Computed values

With G0W0@HSE06, we obtain for sillenite-type Bi12TiO20 (on the r2SCAN structure) a calculated least direct gap of 4.45 eV.
Calculations on stephanite (Ag5SbS4) with r²SCAN yield a calculated least direct gap of 1.01 eV. Experimentally, Ag5SbS4 (Cmc21) has a band gap of 1.62 eV (stephanite, powder, diffuse reflectance spectroscopy).
Calculations on Tl3TaS4 [I-43m, #217] with HSE06+D3 yield a calculated least direct gap of 3.18 eV. Measurements on it find an optical gap of 2.6 eV (optical transmittance edge).
Calculations on KGaSnSe4 [I222, #23] with HSE06+D3 yield a calculated least direct gap of 2.63 eV. When KGaSnSe4 (γ, cubic, Pa-3) is measured, the band gap is 2.1 eV.
With SCAN, we obtain for marcasite-type RuP2 [Pnnm, #58] a calculated least direct gap of 1.20 eV.
Calculations on CdCl2-type CoCl2 [R-3m] with r2SCANh yield a calculated least direct gap of 3.47 eV. As measured, it has an optical gap of 3.35 eV (single crystal, charge-transfer absorption edge).
With vdW-DF2, we obtain for monoclinic KYbW2O8 a calculated least direct gap of 0.19 eV.
With r2SCAN+rVV10, we obtain for Rb3Sb2Br9 [P-3m1] a calculated least direct gap of 1.97 eV. Measurements on it find an optical gap of 2.48 eV (at an unstated temperature).
With r²SCAN, we obtain for chromite (FeCr2O4) a calculated least direct gap of 0.77 eV. Experiment gives FeCr2O4 (Fddd) a band gap of 2.5 eV (single crystal, 10 K, optical conductivity onset from reflectivity).
Calculations on Rb2TeI6 [Fm-3m] (on the r2SCAN+rVV10 structure) with G0W0@r2SCAN, plus r2SCAN's shift by spin-orbit coupling yield a calculated least direct gap of 2.41 eV.
Calculations on BaGa4Se7 [Pc, #7] with r2SCAN-L yield a calculated least direct gap of 1.88 eV. In experiments on it, the band gap is 2.64 eV.
With HSE06 with spin-orbit coupling, we obtain for rock-salt BaSe [Fm-3m] (on the r2SCAN+rVV10 structure) a calculated least direct gap of 2.86 eV. In experiments on BaSe (Fm-3m), the smallest direct gap is 3.66 eV (NaCl structure, 2 K, at X).
Calculations on cubic RbBH4 [F-43m, #216] with HSE06+D3 yield a calculated least direct gap of 7.39 eV.
Calculations on Bi2MnTe4 [R-3m, #166] with AM05 yield a calculated least direct gap of 0.69 eV. As measured, it has a band gap of 0.17 eV (single crystal, 30 K, infrared interband onset).
With AM05, we obtain for KCN [Pmmn] a calculated least direct gap of 5.42 eV.
With revPBE+D3, we obtain for CsNbB2O6 [Pmn21, #31] a calculated least direct gap of 3.58 eV.
Calculations on rock-salt PbSe [Fm-3m] (on the r2SCAN+rVV10 structure) with r2SCAN0 yield a calculated least direct gap of 1.49 eV. As measured, it has a smallest direct gap of 0.29 eV (rocksalt, 300 K, direct).
With optB88-vdW, we obtain for α-MoO3 a calculated least direct gap of 2.68 eV. Experiment gives MoO3 (orthorhombic alpha-MoO3, Pnma) a smallest direct gap of 3.2 eV (nanostructure, diffuse reflectance spectroscopy).
Calculations on BaAg2SnS4 [I222] (on the r2SCAN structure) with B3LYP yield a calculated least direct gap of 2.32 eV.
With an optimally tuned hybrid with spin-orbit coupling, we obtain for Ba2YInTe5 [Cmc21, #36] (on the r2SCAN+rVV10 structure) a calculated least direct gap of 1.63 eV. In experiments on it, the band gap is 1.36 eV (powder, diffuse reflectance).
With BEEF-vdW, we obtain for BaZnOS [Cmcm, #63] a calculated least direct gap of 2.37 eV.
Calculations on triclinic CuWO4 (on the r2SCAN structure) with G0W0@r2SCAN yield a calculated least direct gap of 2.61 eV.
With B3LYP, we obtain for monoclinic GeP [C2/m] (remark: it relaxed far from the starting structure) a calculated least direct gap of 2.83 eV. As measured, it has a band gap of 0.9 eV.
Calculations on CdSb-type ZnSb (on the r2SCAN structure) with G0W0@r2SCAN, plus r2SCAN's shift by spin-orbit coupling yield a calculated least direct gap of 0.86 eV.